First-principles data

According to PET-OMAD-S (machine-learned potential), Ge5Si5Ta2W3 (space group No. 8) (-1.2% [010] uniaxial strain) has a strain energy of 2.293 meV/atom and a uniaxial stress σ (positive in tension) of -4.368 GPa.

At the DFT-PBE level, La2CoSnO6 (space group Fm-3m) (at 5 GPa) shows a total magnetic moment per atom of 0.01 μB/atom.

At the DFT (r2SCAN) level, theta-aluminium oxide (biaxial ε_∥ = -3%, (001) plane) shows a volume of 9.0 Å³ per atom. Experiment gives unstrained Al2O3 (C2/m) a volume of 9.37 Å³/atom (diffraction).

At the PET-OMAD-S (machine-learned potential) level, ordered In0.5Al0.5AsN2 (space group No. 156) shows a lowest optical phonon frequency at Γ (imaginary shown as negative) of 75.08 cm⁻¹.